Calculated properties

Within MACE-MPA-0 (machine-learned potential), cubic Cd2As2O7 (Fd-3m, cubic) is found to have a mean atomic volume of 11.2 Å^3/atom. Measurements on Cd2As2O7 (C2/m) find a volume of 13.55 Å³/atom (293 K, diffraction).